First-principles data

Q: What does rSCAN give for Sr2Pd4As2SbP (space group P4mm) (+2.4% biaxial strain in the (100) plane, other dimensions held)?
A: The D(E) averaged from about 0.2 eV below to about 0.2 eV above E_F is 0.436 states/eV per atom.

Q: What does DFT (PBEsol) give for K2CoF4 (potassium tetrafluorocobaltate(II)) (space group I4/mmm) (on the lattice of K2MnF4)?
A: The avg. NN distance r_NN is 2.225 angstrom and the ⟨d⟩ from the Co site to its 6 NNs is 2.045 angstrom.

Task: estimate the DFT (PBEsol) result for zircon-type yttrium orthovanadate (-1.5% uniaxial strain along [110]).
Answer: volume 13.1 Å3/atom
As measured, unstrained YVO4 (I41/amd) has a volume of 13.28 Å³/atom (diffraction).

Task: estimate the SevenNet-0 (machine-learned potential) result for HfWN (space group P31m).
Answer: stiffness matrix element C44 69.47 GPa, Poisson's ratio (Hill) 0.375, longitudinal wave velocity of the polycrystalline aggregate 4.843 km/s, S-wave velocity of the polycrystalline material 2.163 km/s and elastic Debye temperature θ_D 303.1 K

Q: What does PET-OMAD-S (machine-learned potential) give for CdZnO2 (space group R3m) (remark: without LO-TO splitting)?
A: The highest optical phonon frequency at Γ is 538 cm-1.

Q: What does DFT (PBEsol) give for AlSc4N5 (space group I4/m) (+1.5% uniaxial strain along [001], other dimensions held) (remark: doubtful: the gap is so narrow that the bands may be inverted)?
A: The directional harmonic mean hole mass ⟨1/m_h*⟩⁻¹ is 0.374 m_0.

Q: What does DFT (PBEsol) give for HfTi3N4 (space group Cmmm) (+1% biaxial strain in the (100) plane)?
A: The volume is 10.0 Å3/atom.

Q: What does r2SCAN meta-GGA give for VSeO4 (space group P21/c) (spins alternating (010) planes) (remark: doubtful)?
A: The avg. NN distance r_NN is 1.680 angstrom.